Calculated properties

IrLaCa2Sr (space group P4/mmm) by DFT (r2SCAN) => near-Fermi-level density of states (DOS, window half-width ≈ 0.2 eV) 0.706 states/eV per atom, direction-averaged Drude plasma frequency 3.040 eV, basal-plane Drude plasma energy ħω_p 2.934 eV, Drude ħω_p (c-axis component) 3.241 eV, orientation-averaged ρλ product 23.60 10⁻¹⁶ Ω m², (ρλ)_ab 25.25 10⁻¹⁶ Ω m²
BaSiTeO6 (space group P-6c2) by DFT (r2SCAN) => softest optical mode frequency at q = 0 (negative if unstable) 60.02 1/cm, ε_∞ (isotropic average) 3.187, n_∞ (orientational average) 1.785, birefringence Δn (n_e − n_o) -0.092
CdHg2ZnTe4 (space group Pm) by Stillinger-Weber (force field) => bulk modulus B 45 GPa
In2SiO (space group I-42d) by MACE-MPA-0 (machine-learned potential) => volume 21.5 A^3/atom
TiAl3-type Pt3V by SCAN+rVV10 => magnetic moment per atom 0.24 μB per atom; vs experiment: saturation moment per atom = 0.025 μB (4.2 K, high-field magnetization to 150 kOe)
IrCr7 (space group I4/mmm) by r²SCAN+rVV10 (remark: doubtful) => near-Fermi-level density of states (DOS, window half-width ≈ 0.2 eV) 0.551 states/eV per atom, spin polarisation in the vicinity of the Fermi level 83.37 %, largest local spin magnetic moment μ_spin 2.748 Bohr magnetons
ZrSb2 (zirconium diantimonide) (space group I4/mcm) by hybrid DFT (HSE06) => enthalpy of formation -0.66 eV/atom
D022 NbAl3 (space group I4/mmm), -1.5% uniaxial strain along [100] by DFT (LDA) (remark: without LO-TO splitting) => ω_max(Γ) 370 1/cm